DFT results

compound; symmetry; case; observed; functional; remark; result
Zr6CoAlSb; P-62m; -; -; DFT-PBEsol; -; "density of states within about 0.4 eV of the Fermi level 0.926 states/eV per atom; energy relative to the P-6 order -3.175 meV/atom"
LuPb2TaO6; R3; -; -; DFT-PBEsol; -; bulk modulus 109 GPa
La2YLuO6; Pm; -; -; DFT-PBE; doubtful; hole mass (harmonic mean over directions) 2.422 m_e
MoSSe; -; atomically thin sheet, under an in-plane biaxial strain of +2%; -; MACE-MPA-0 (machine-learned potential); -; "energy relative to the unstrained cell 11.08 meV/atom; mean in-plane stress, positive in tension 2.712 N/m"
ordered W0.5Mo0.5Si2; C2/m; -4.5% biaxial strain in (001), no Poisson relaxation; -; DFT-PBE; -; density of states within about 0.2 eV of the Fermi level 0.089 states/eV per atom
ordered Al0.75In0.25N; P-43m; -; -; DFT-PBE; -; "density 4.412 g/cm³; mean distance to the nearest neighbour 1.954 Å; lattice constant a 4.559 Å; mean distance from the Al site to its 4 nearest neighbours 1.929 Å"
ordered MoS0.75Te1.25; Pm; ε_biax = +3% in the (001) plane; -; PBE+D3(BJ); -; calculated band gap 0.3 eV
GaBP2; P-4m2; -; -; DFT-PBEsol; -; lowest optical phonon at the zone centre (negative if imaginary) 162.0 cm⁻¹
galena (lead sulphide); -; -; volume = 25.86 Å³/atom (120 K, diffraction); r2SCAN+rVV10; -; volume 26 Å³/atom
Hf6ReGa2; P-62m; -; -; DFT-PBEsol; -; density of states within about 0.2 eV of the Fermi level 1.011 states/eV per atom
SnSiGeO6; P2; -; -; DFT (LDA); -; calculated band gap 2.9 eV
Mg2Cd2ZnHgTe6; C2; ε_biax = -0.5% in the (100) plane; -; DFT-r2SCAN; -; "lattice constant a 6.500 Å; lattice constant b 19.23 Å; lattice constant c 6.428 Å; density 5.395 g/cm³; mean distance to the nearest neighbour 2.747 Å; shortest distance from Cd to its first shell of neighbours 2.822 Å"
Mo2Si5C7; R3m; -; -; rSCAN; -; calculated band gap 0.0 eV
Mo2S2SeTe; P3m1; ε_biax = +0.5% in the (0001) plane; -; rVV10; -; "energy relative to the unstrained cell 0.659 meV/atom; mean in-plane stress, positive in tension 0.996 GPa"
ordered Sn0.5Ge0.5; P63mc; uniaxial [0001] strain of -2.4%; -; GFN1-xTB (tight binding); -; lowest optical phonon at the zone centre (negative if imaginary) 22.11 cm⁻¹
GeSc2Se2Te2; I-4m2; ε_biax = -0.75% in the (001) plane; -; MACE-MPA-0 (machine-learned potential); -; volume 26 Å³/atom
Ca2TiSnO6; P4/mmm; -; -; DFT-PBE; without LO-TO splitting; highest zone-center phonon frequency 814 cm-1
Ni3Al4; C2/m; -; -; WC; -; density of states within about 0.2 eV of the Fermi level 0.494 states/eV per atom
PbFI; -; atomically thin sheet; -; vdW-DF-cx; -; electron affinity 4.3 eV
Cs2LaV2O7; P-1; -; -; PBE+U; -; largest spin moment on one atom 1.010 μB
PbSiS3; R3c; +2% uniaxial strain along [0001]; -; DFT-PBEsol; -; mean transverse strain -0.455 %
LaSc2BiO6; R32; -; -; DFT-PBE; -; calculated band gap 1.9 eV
ErCoAuB2; I-4m2; -; -; MACE-MPA-0 (machine-learned potential); -; "shear modulus (Hill average) 77.31 GPa; Young's modulus (Hill average) 200.4 GPa; elastic constant C11 239.2 GPa; elastic constant C12 134.5 GPa; elastic constant C13 111.8 GPa; elastic constant C33 281.6 GPa"
GeZrCSn; P3m1; -; -; PET-OMat-S (machine-learned potential); doubtful: it includes the strain energy of another functional's geometry; formation energy 0.4 eV/atom